DFT results

## rhombohedral Co₃GePdSi₃ (No. 146)
PBEsol results
calculated E_gap: 0.00 eV

## monoclinic Si₄Sn (No. 8)
r2SCAN results
remark: doubtful: it includes the strain energy of another functional's geometry
E_f: 0.10 eV/atom

## trigonal AuGaOS (No. 156), lattice parameters set to AgGaOS values
PBEsol results
average DOS within approximately ±0.2 eV of the Fermi level: 0.483 states/eV per atom

## rhombohedral vanadium sesquioxide
PBE results
largest local spin magnetic moment μ_spin: 0.917 Bohr magnetons
experimental value: ordered moment 1.2 μB (for V)

## tetragonal Al₁₀RuTi₅ (No. 99)
r2SCAN results
lattice parameter along the a axis: 3.894 Å
unit-cell parameter c: 16.30 Å
D_calc: 4.100 g/cm³
average nearest-neighbor distance: 2.744 Å

## Gd2V2MoCr4 (P21/c)
PBE+U results
calculated gap between occupied and unoccupied bands at the sampled k-points (may overestimate the band gap, reported as 0 below 0.1 eV): 0.00 eV

## MnFePd6 (Fm-3m)
SevenNet-l3i5 (machine-learned potential) results
bulk modulus B0: 170 GPa

## orthorhombic N₅Nb₂TaZr₂ (No. 44), uniaxial ε_[100] = +3%, ε⊥ = 0
SevenNet-l3i5 (machine-learned potential) results
strain energy: 11.65 meV atom⁻¹
uniaxial stress (tension positive): 10.67 GPa

## rhombohedral Hf₃N₅V₂ (No. 166), +3% [0001] uniaxial strain
PBE results
remark: doubtful
net spin moment: 0.00 μB per atom

## tetragonal scandium arsenate (No. 82)
HSE03 results
calculated E_gap: 6.09 eV

## Mn11Fe12C6 (Fm-3m)
PBE results
largest local spin magnetic moment μ_spin: 1.800 Bohr magnetons

## monoclinic Si₄V₃Zr (No. 6)
optB86b-vdW results
remark: doubtful: it includes the strain energy of another functional's geometry
E_f: -0.46 eV/atom

## AgNa7O4 (R-3m)
MACE-MPA-0 (machine-learned potential) results
E_f: -0.99 eV/atom

## cubic CoFe (No. 221)
PBEsol results
spin polarisation of the electronic states near the Fermi level: -64.70 %
largest local spin magnetic moment μ_spin: 2.682 Bohr magnetons
experimental value: ordered moment 2.9 μB (for Fe, ordered alloy, neutron diffraction and magnetometer)

## Fe2CoPd2Ni3 (C2/m)
PBE results
average DOS within approximately ±0.2 eV of the Fermi level: 0.712 states/eV per atom
spin polarisation of the electronic states near the Fermi level: -60.74 %
largest local spin magnetic moment μ_spin: 2.947 Bohr magnetons

## V3Co2NiSi3 (P3m1)
r2SCAN results
net spin moment: 0.11 μB per atom

## SnSrTi2O6 (P4mm)
PW91 results
calculated E_gap: 1.28 eV

## trigonal vanadium diselenide (No. 164)
PBE+D3(BJ) results
remark: not the ground state; doubtful
net spin moment: 0.17 μB per atom

## Nd2CuO4-type La₂O₄Pd
PBEsol results
volume: 14.5 A^3/atom
experimental value: volume 14.82 Å³/atom (diffraction)

## BiBr₆V, ultrathin sheet
HSE06 results
remark: doubtful: the run may have ended in a false, metastable or unconverged electronic or spin state
calculated E_gap: 0.00 eV

## AlB2-type lutetium diboride, biaxial ε∥ = -1%, (0001) plane
r2SCAN results
volume: 11.0 A^3/atom
experimental value: unstrained LuB2 (P6/mmm): volume 11.26 Å³/atom (diffraction)

## rhombohedral AlGa₂InO₆ (No. 146)
PBEsol results
ε(0): 14.0

## rhombohedral Mn₂NiO₆Sn (No. 146), biaxial ε∥ = -1.5%, (0001) plane
PBE results
net spin moment: 0.60 μB per atom

## trigonal HfS₄Sn (No. 156)
PET-OMat-S+D3(BJ) (machine-learned potential) results
E_f: -1.12 eV/atom